Simulation summary

Crystal & Space group & measured & Method & Remark & Result \\
\hline
Fe₃Al₂Si₃O₁₂ garnet & - & volume 9.54 Å³/atom (100 K, diffraction) & BEEF-vdW & - & mean atomic volume 9.9 Å³ per atom \\
CrCl₂ & Pnnm & a = 6.624, b = 5.974, c = 3.488 Å (X-ray powder diffraction, on the paper's own axes) & SCAN & - & a 5.995 Å; b lattice parameter 6.662 Å; cell parameter along the c axis 3.445 Å \\
α-WB & - & volume 10.27 Å³/atom (diffraction) & HSEsol & - & mean atomic volume 10.1 Å³ per atom \\
Tm2CdS4 & Fd-3m & band gap 2.4 eV (spinel) & MS2 & 4f levels left out & calculated min. direct gap 1.47 eV \\
CuSCN & Pbca & a = 6.662, b = 10.994, c = 7.224 Å (diffraction, on the paper's own axes) & RPBE & - & a 6.915 Å; b lattice parameter 11.133 Å; cell parameter along the c axis 7.436 Å \\
KH₃Se₂O₆ & Pbcn & - & AM05 & - & mean atomic volume 14.6 Å³ per atom \\
hexagonal InGaO₃ & - & volume 11.42 Å³/atom (diffraction) & revPBE+D3 & - & mean atomic volume 11.8 Å³ per atom \\
grossular (Ca₃Al₂Si₃O₁₂) & - & - & RPBE & - & high-frequency dielectric constant ε∞ 3.21 \\
cubic BaF₂ & Fm3̄m & bulk modulus 56.4 GPa (300 K) & HSEsol & - & incompressibility 64 GPa \\
Pb₃(B₃O₇)(NO₃) & Pnma & a = 10.348, b = 7.891, c = 11.212 Å (293 K, diffraction, on the paper's own axes) & rVV10 & - & a 10.447 Å; b lattice parameter 8.100 Å; cell parameter along the c axis 11.124 Å \\
Rb₂Zn₃(SeO₃)₄ & P2₁/c & - & DFT-PBE & - & b lattice parameter 7.340 Å; cell parameter along the c axis 15.189 Å; lattice parameter β 94.86 ° \\
Bi₁₂TiO₂₀ & I23 & a = 10.176 Å (γ, bcc sillenite) & r2SCAN+D3 & - & a 10.150 Å \\